Calculated properties

Al2PAs (P-4m2) (+1% uniaxial strain along [110]) was studied in DFT (PBEsol), where its volume equals 22 Å³ per atom.
Within SevenNet-l3i5 (machine-learned potential), SrAl2HfO6 (P4/mmm) is found to have a volume of 10 Å³ per atom.
cuprite dicopper oxide (at 4 GPa) was studied in r2SCAN meta-GGA, where its volume equals 12 Å³ per atom. Experiment gives Cu2O (Pn-3m) at ambient pressure a volume of 12.97 Å³/atom (diffraction).
Within MACE-MPA-0 (machine-learned potential), SnSiSe4 (F-43m) is found to have a volume of 65 Å³ per atom.
Within DFT (PBE), In6GaAs7 (R3m) (+0.5% biaxial strain in the (0001) plane) is found to have a volume of 29 Å³ per atom.
Within MACE-MPA-0+D3(BJ) (machine-learned potential), CaMgOS (Pm) (Pm order with 67% unlike pairs) (remark: doubtful: the cells may differ in a second way, such as a distortion that only some of them made, so their differences needn't come from the stated change) is found to have a volume of 17 Å³ per atom.
BaSrTi2O6 (Pmm2) was studied in DFT (PBEsol) (remark: doubtful: the cell's symmetry or starting geometry may have kept it from a lower structure), where its volume equals 12 Å³ per atom.
Within r2SCAN meta-GGA, Cd4SSe3 (P3m1) is found to have a volume of 28 Å³ per atom.
Hf2Sb2TeSe (P2_1/m) (at 3 GPa) was studied in CHGNet 0.3.0 (machine-learned potential), where its volume equals 25 Å³ per atom.
Within DFT (PBE), SiGe (I-4m2) is found to have a volume of 17 Å³ per atom.
Within PET-MAD-S 1.6 (machine-learned potential), Ga6AsSb5 (Cm) is found to have a volume of 28 Å³ per atom.
Within PET-OMat-S (machine-learned potential), CsCl-type LaHg (Pm-3m) is found to have a volume of 30 Å³ per atom. Measurements on it find a volume of 28.85 Å³/atom (diffraction).
Ba2YNbO6 (Fm-3m) was studied in PET-OMat-S+D3(BJ) (machine-learned potential), where its volume equals 15 Å³ per atom. In the lab, it shows a volume of 14.99 Å³/atom (diffraction).
TbH2 (Fm-3m) (-1.5% biaxial strain in the (111) plane) was studied in DFT (PBEsol) (remark: not the ground state), where its volume equals 11 Å³ per atom. Experimentally, unstrained TbH2 (Fm-3m) has a volume of 12.03 Å³/atom (diffraction).
willemite-II Si3N4 (I-43d) (+2% biaxial strain in the (001) plane) was studied in PET-OMat-S+D3(BJ) (machine-learned potential), where its volume equals 10 Å³ per atom. Experimentally, unstrained Si3N4 (P63/m) has a volume of 10.39 Å³/atom (150 K, diffraction).
Within PBE+U, Rb3FeO3 (C2/m) is found to have a volume of 21 Å³ per atom.